Formula  Space group  System  Method  Remark  Result  experimental value
1T-SnS2  -  -  PBE0  of the electrons alone, at long wavelengths  refr. index 2.28; optical birefringence 0.709  refractive index 2.16 (along c), size of the birefringence 0.69 (CdI2 type, single crystal, at 690 nm)
monoclinic WO2  P21/c  -  hybrid DFT (HSE06)  -  ΔE_f -1.88 eV per atom  formation enthalpy -590.1 kJ/mol
K2ZnSn2Se6  P4/ncc  structure relaxed with r2SCAN+rVV10  hybrid DFT (HSE06)  -  computed band-gap energy 2.48 eV  K2ZnSn2Se6 (tetragonal): band gap 1.71 eV
ZnTe  -  -  hybrid DFT (HSE06)  -  single-crystal elastic constant C33 68.6 GPa; single-crystal elastic constant C44 32.1 GPa; single-crystal elastic constant C66 32.1 GPa  C44 31.3 GPa (B3, single crystal, 295 K)
ScCl3  R-3  -  revPBE+D3  -  a 6.321 angstrom; c-axis length 17.451 angstrom  a = 6.384, c = 17.78 Å (BiI3 type)
scheelite-type BaWO4  I41/a  at the r2SCAN geometry  G0W0 from HSE06  -  computed direct band gap 7.75 eV  -
Hg3AsS4Br  P63mc  at the r2SCAN geometry  G0W0 from r²SCAN  -  computed direct band gap 2.99 eV  -
Tl2BiP2S7  C2/c  structure relaxed with r2SCAN+rVV10  G0W0 from r²SCAN, plus r²SCAN's shift by spin-orbit coupling  -  computed direct band gap 2.72 eV  -
fluorite-type SrCl2  Fm-3m  -  MS2  -  incompressibility 38 GPa  bulk modulus 36.81 GPa (fluorite, single crystal, 298 K, adiabatic, Hill average from single-crystal elastic constants, Brillouin scattering)
MgCu2-type ZrZn2  -  -  DFT (r2SCAN)  -  a 7.354 angstrom  a = 7.41 Å (cubic)
Mg3Al2Si3O12  Ia-3d  -  vdW-DF-cx  -  incompressibility 165 GPa  bulk modulus 175 GPa (garnet, 298 K)
Fe2P  P-62m  -  revPBE+D3  -  ΔE_f -0.61 eV per atom  formation enthalpy -39 kcal/mol (298 K)
Tl2Te  C2/c  -  r²SCANh  -  a 16.043 angstrom; b-axis length 9.117 angstrom; c-axis length 31.901 angstrom; β angle 99.54 °  -
Cd4As2I3  Pa-3  -  vdW-DF2  -  computed band-gap energy 0.69 eV  -
Mg2Si  Fm-3m  -  revPBE+D3  -  ΔE_f -0.16 eV per atom  formation enthalpy -63.59 kJ/mol (cubic)
rutile GeO2  -  -  PBE+D3  -  incompressibility 217 GPa  bulk modulus 250 GPa (rutile type)
NdFeO3  Pnma  -  r²SCANh  in its own antiferromagnetic order; 4f moments left out  total magnetic moment per atom 0.00 Bohr magnetons per atom  -
zinc-blende CdTe  F-43m  on the r2SCAN+rVV10 structure  QSGW with the vertex  -  computed band-gap energy 1.94 eV  band gap 1.44 eV
CsCuZrS3  Cmcm  -  r²SCAN+D3  -  average volume per atom 23.6 Å³ per atom  -
LaCuOTe  P4/nmm  -  B3LYP  -  a 4.232 angstrom; c-axis length 9.699 angstrom  a = 4.181, c = 9.344 Å
cubic perovskite SrGeO3  -  -  HSE06+D3  -  shear modulus (isotropic average) 146 GPa; Young's modulus of a randomly oriented polycrystal 355 GPa; Poisson's ratio of a randomly oriented polycrystal 0.215; single-crystal elastic constant C11 362 GPa; single-crystal elastic constant C12 130 GPa; single-crystal elastic constant C13 130 GPa  -
wurtzite MgTe  P63mc  -  hybrid DFT (HSE06)  -  computed direct band gap 3.29 eV  band gap 3.49 eV (β, wurtzite, direct)
TlAsS2  P21/c  on the r2SCAN+rVV10 structure  r²SCAN+rVV10 with independent particles and HSE06's gap, where absorption reaches 1 per μm  by direct transitions alone, 0.21 eV above the indirect gap  computed optical band gap 2.39 eV  band gap 2.25 eV (lorandite, single crystal, polarized optical spectroscopy)
red bronze KMo3O9  -  -  revPBE+D3  -  total magnetic moment per atom 0.00 Bohr magnetons per atom  -